DFT results

Ir2 Mo3 in P4/mmm by DFT (LDA) → density of states within about 0.2 eV of the Fermi level 0.546 states/eV per atom
Sc3 Si2 Zn4 in P-62m by DFT-HSE06 → density of states within about 0.2 eV of the Fermi level 0.284 states/eV per atom, shear modulus (Hill average) 78.32 GPa, Young's modulus (Hill average) 185.5 GPa, elastic constant C11 189.5 GPa, elastic constant C12 41.98 GPa, elastic constant C13 59.45 GPa
CH6N4O4 in P2_1/c by r2SCAN+D3(BJ) → volume 8.6 Å³ per atom [measured: volume = 9.09 Å³/atom (296 K, diffraction)]
ZrW2C2 in Immm by DFT-r2SCAN → density of states within about 0.2 eV of the Fermi level 0.454 states/eV per atom
α-NiMoO4 in C2/m, +0.8% biaxial strain in the (001) plane by DFT-HSE06 (remark: doubtful) → mean electron mass 3.92 electron masses
S4 Se1 Ti1 in P2/m, -3.6% biaxial strain in the (100) plane by HSE06+D3 → calculated smallest direct gap 1.179 eV, median energy of the optical transitions 3.588 eV, energy relative to the unstrained cell 32.68 meV/atom, mean in-plane stress, positive in tension -7.239 GPa
Cr2 Hg1 O4 in I4_1/amd, -1% biaxial strain in the (100) plane by GW (G₀W₀@r2SCAN) → calculated band gap 1.74 eV
C4 Hf1 Si1 Ta2 in P3m1 by DFT (LDA) → density of states within about 0.2 eV of the Fermi level 0.342 states/eV per atom
Pb5STe2Se2 in Imm2, +0.5% uniaxial strain along [010] by DFT-HSE06 → calculated smallest direct gap 0.797 eV
ScAgSn2Se4 in P-1, P-1 order by DFT-PBEsol → energy of formation -0.71 eV per atom
MnIrPt6 in I4/mmm, +2.4% biaxial strain in the (001) plane, other dimensions held by r2SCAN+rVV10 → net moment 0.00 μB per atom
F6 Hf1 Li1 Na1 in P312 by OFR2 (remark: doubtful) → hole mass (harmonic mean over directions) 2.414 m_e
Ba2Zn2GeSn in P-6m2, -3% uniaxial strain along [0001] by DFT-HSE06 → density of states within about 0.2 eV of the Fermi level 0.116 states/eV per atom
ordered AlAs0.75Sb0.25 in R3m, -1% uniaxial strain along [0001] by DFT-PBEsol → volume 24.3 Å³ per atom
Cr5B3 in I4/mcm, +1.5% biaxial strain in the (001) plane, other dimensions held by r2SCAN+rVV10 → density of states within about 0.4 eV of the Fermi level 0.790 states/eV per atom
ordered Rb0.5K0.5CO in Cmcm, -3% uniaxial strain along [010] by DFT-PBEsol → volume 16.8 Å³ per atom
Cu1 Ni1 Pd2 Sn4 in C2/m by HISS → density of states within about 0.2 eV of the Fermi level 0.284 states/eV per atom
ordered SrZnIn0.5Ga2.5 in C2 by DFT-r2SCAN → density of states within about 0.2 eV of the Fermi level 0.327 states/eV per atom
NaAc2OsSe6 in Fm-3m by DFT-r2SCAN → calculated band gap 0.00 eV
Ge1 Hg1 Li2 S2 Se2 in Fmm2, +2% biaxial strain in the (001) plane, other dimensions held by DFT-r2SCAN → energy relative to the unstrained cell 5.292 meV/atom, mean in-plane stress, positive in tension 1.769 GPa
Fe1 Mg4 Ni4 Ru3 Ta4 in P-43m by PET-OMat-S (machine-learned potential) (remark: without LO-TO splitting) → top optical phonon 329 cm⁻¹
Ag2 Au1 Ca2 Ni7 in Pm by DFT-r2SCAN → mean distance from the Au site to its 6 nearest neighbours 2.570 Å
Pb3 Si2 Sn5 in Imm2, on the lattice of Sn5Ge3Si2 by DFT-r2SCAN → mean distance to the nearest neighbour 2.592 Å, mean distance from the Pb site to its 4 nearest neighbours 2.705 Å
ordered Sr0.8Ca0.2S in I4/mmm by DFT (LDA) → energy of formation -2.32 eV per atom